V2TiS5Te [P3m1, no. 156] | HSE06+D3(BJ) | calculated band gap 0.0 eV
Zr8Co2NiPd [P422, no. 89] | MS-PBEl | density of electronic states g(E) within roughly 0.4 eV on either side of the Fermi level 1.196 states/eV per atom
AgCuCdSiTe4 [I-4, no. 82], (110) biaxial strain, ε∥ = +2%, ε⊥ = 0 | r2SCAN meta-GGA | lowest zone-center optical phonon frequency (negative if imaginary) 37.69 cm^-1
SrFe2S4 [I4/m, no. 87] | HSE03 | bulk elastic modulus 19 GPa
Pd2CuSn [I4/mmm, no. 139] | DFT (PBEsol) | heat of formation -0.4 eV atom⁻¹
Ta2Ag [P4/nmm, no. 129] | DFT (PBEsol) | stiffness matrix element C33 250.4 GPa | stiffness matrix element C44 71.39 GPa | VRH Poisson's ratio 0.343 | vL (polycrystal) 4.272 km s⁻¹ | transverse acoustic velocity vT in polycrystalline form 2.088 km s⁻¹ | Debye temperature from elastic constants 270.1 K
ordered Ge0.5Si2.5N4 [F-43m, no. 216], at p = 4 GPa | DFT (PBEsol) | lowest zone-center optical phonon frequency (negative if imaginary) 285.5 cm^-1 | mean κ_lat (T = 300 K) 90.30 W/(m·K) | orientation-averaged phonon thermal conductivity at room temperature for isotopically pure material 96.84 W/(m·K)
Ga3BN2P2 [P-4m2] | DFT (PBEsol) | heat of formation -0.3 eV atom⁻¹
3R-LaCuO2, ε_biax = -2.4% in the (0001) plane | PET-OMAD-S (machine-learned potential) | lowest zone-center optical phonon frequency (negative if imaginary) 119.5 cm^-1
LuYO3 [P21/m, no. 11] | r2SCAN+D3(BJ) | static dielectric constant κ 12
BaB2ZrO6 [R-3, no. 148] | DFT (PBEsol) | static dielectric constant κ 15 [measured: BaB2ZrO6 (phase not stated): static permittivity = 7 (ceramic, commercial LTCC product)]
Nb3Ru [Pm-3n, no. 223] | OFR2 | heat of formation -0.2 eV atom⁻¹
Zr3S5Se [Cm, no. 8] | r2SCAN+D3(BJ) | lowest zone-center optical phonon frequency (negative if imaginary) 61.29 cm^-1
ReRh2 [Immm, no. 71] | r2SCAN meta-GGA | intrinsic resistivity at 300 K 13 micro-ohm cm
Sr2CuAuO4 [P4/mmm] | DFT (PBEsol) | lowest zone-center optical phonon frequency (negative if imaginary) 50.41 cm^-1
TlCdFBr2 [P21/m], -1% biaxial strain in the (001) plane | HSE06 hybrid DFT | calculated direct band gap 4.266 eV
Cd4HgSeTe4 [I-4, no. 82] | HSE06 hybrid DFT | calculated band gap 1.1 eV
ZrPt8 [I4/mmm, no. 139] | r2SCAN meta-GGA | lowest zone-center optical phonon frequency (negative if imaginary) 89.35 cm^-1
MgSc2O [R3m, no. 160] | DFT (PBEsol) | stiffness matrix element C13 36.28 GPa | stiffness matrix element C33 154.9 GPa | stiffness matrix element C44 11.00 GPa | isotropically averaged Drude plasma energy 3.255 eV | ħω_p,ab 3.693 eV | Drude plasma frequency for light polarized along c 2.125 eV
Cd3Hg3Se2Te4 [C222, no. 21] | PET-MAD-S 1.6+D3(BJ) (machine-learned potential) | heat of formation -0.4 eV atom⁻¹
Hg2Zn5STe6 [R3m, no. 160] | PET-OMat-S (machine-learned potential) | lowest zone-center optical phonon frequency (negative if imaginary) 15.55 cm^-1
CsCl-type RhIn [Pm-3m] | SCAN | atomic volume 16 Å³ per atom [measured: volume = 16.32 Å³/atom (diffraction)]
TiRhZn [P4mm, no. 99] | DFT (PBEsol) | density of electronic states g(E) within roughly 0.2 eV on either side of the Fermi level 0.563 states/eV per atom | isotropic shear modulus μ (Hill approximation) 69.25 GPa | VRH-averaged elastic modulus E 181.4 GPa | stiffness matrix element C11 252.1 GPa | stiffness matrix element C12 112.6 GPa | stiffness matrix element C13 125.0 GPa
monoclinic Y2O3 [C2/m], +0.75% uniaxial strain along [100] | HSE06 hybrid DFT | lattice parameter a 14.04 Å | unit cell dimension b 3.470 Å | c 8.585 Å | crystal density 5.469 g/cc | mean nearest-neighbour distance 2.230 Å | distance from yttrium to the closest atom in its first coordination shell 2.191 Å [measured: Y2O3 (C2/m): a = 13.892, b = 3.494, c = 8.614 Å (synchrotron powder XRD, on the paper's own axes); unstrained Y2O3 (monoclinic, C2/m): density = 5.41 g/cm³ (theoretical (X-ray) density)]
antifluorite Li2O | r2SCAN meta-GGA | calculated band gap 5.7 eV [measured: band gap = 8.0 eV]
Cd3Se2Te [Imm2, no. 44] | DFT (PBEsol) (remark: without LO-TO splitting) | ω_max(Γ) 186 cm^-1
2H-MoTe2 [P63/mmc], -1% uniaxial strain along [11-20] | r2SCAN+rVV10 | lowest zone-center optical phonon frequency (negative if imaginary) 23.54 cm^-1 | mean κ_lat (T = 300 K) 18.69 W/(m·K) | κL (⊥ c, 300 K) 26.86 W/(m·K) | orientation-averaged phonon thermal conductivity at room temperature for isotopically pure material 20.00 W/(m·K) [measured: unstrained MoTe2 (P63/mmc): thermal conductivity = 2.5 W/(m K) (single crystal, along c, 300 K, TDTR), thermal conductivity = 19 W/(m K) (single crystal, in the basal plane, 300 K, beam-offset TDTR)]
KLiGeF6 [P312, no. 149] | r2SCAN meta-GGA | lowest zone-center optical phonon frequency (negative if imaginary) 91.27 cm^-1 | average high-frequency dielectric constant 1.854 | long-wavelength refractive index n∞ averaged over polarisation directions 1.362 | signed birefringence (nε − nω) -0.013
CsCaScF6 [P-6, no. 174] | DFT-LDA (remark: doubtful) | conduction-band effective mass 7.42 m_0
NiAl [Pmmn, no. 59] | DFT (PBEsol) | atomic volume 12 Å³ per atom [measured: NiAl (Pm-3m): volume = 11.96 Å³/atom (diffraction)]
Ga3B2P5 [Imm2] | r2SCAN meta-GGA | atomic volume 16 Å³ per atom
NbW4MoC6 [P-6m2, no. 187] | r2SCAN meta-GGA | atomic volume 11 Å³ per atom